Calculated properties

Crystal  Space group  Case  Functional  Remark  Result  observed
Ti-doped polar orthorhombic HfO2 (Pca2₁) with Ti on 9.38% of cation sites  -  stress-free, one quasi-random Hf29Ti3O64 cell  r²SCAN  not checked against measurements  unit-cell parameter a 5.252 angstrom; b-axis lattice constant 5.002 angstrom; lattice constant c 5.043 angstrom  -
perovskite SrHfO3 supercell of 8 formula units with 1 Hf replaced by Mg and another 2 by Ta  -  lowest arrangement found, stress-free, space group P-1, pseudocubic axes a ≤ b ≤ c  PBEsol  not checked against measurements  cell parameter a 4.037 angstrom; b-axis length 4.039 angstrom; lattice parameter c 4.047 angstrom; cell volume per formula unit 65.98 Å3; average bond angle at anions shared by neighboring octahedra 158.6 deg; maximum angular distortion of the unit cell from 90° 0.2 deg  -
HfRuGe  P-62m  -  r²SCAN  -  a-axis lattice constant 6.711 angstrom; lattice parameter c 3.735 angstrom  a = 6.715, c = 3.726 Å
NiAs-type IrSn  #194  -  r²SCAN  -  a-axis lattice constant 3.9899 angstrom; lattice parameter c 5.6338 angstrom  a = 3.98 Å (B8_1)
Na3Hg2  P42/mnm  -  r²SCAN  -  a-axis lattice constant 8.449 angstrom; lattice parameter c 7.700 angstrom  a = 8.52, c = 7.8 Å (tetragonal)
layered Ruddlesden-Popper perovskite Sr2ZrO4  -  stress-free, space group P42/ncm, the ideal Ruddlesden-Popper cell's axes a ≤ b  r²SCAN+rVV10  -  cell parameter a 4.140 angstrom; b-axis length 4.140 angstrom; lattice parameter c 12.509 angstrom; cell volume per formula unit 107.20 Å3  -
Ta2AlC MAX phase  #194  -  RPBE  -  a-axis lattice constant 3.1092 angstrom; lattice parameter c 14.0318 angstrom  a = 3.07, c = 13.8 Å (MAX phase)
Y–Sc co-doped polar o-phase ZrO2 (Pca2_1) with Y on 3.12% and Sc on 3.12% of cation sites, compensated by vacancies on 1.56% of O sites  -  stress-free, one quasi-random Zr30YScO63 cell  HSE06  not checked against measurements  unit-cell parameter a 5.268 angstrom; b-axis lattice constant 5.067 angstrom; lattice constant c 5.103 angstrom  -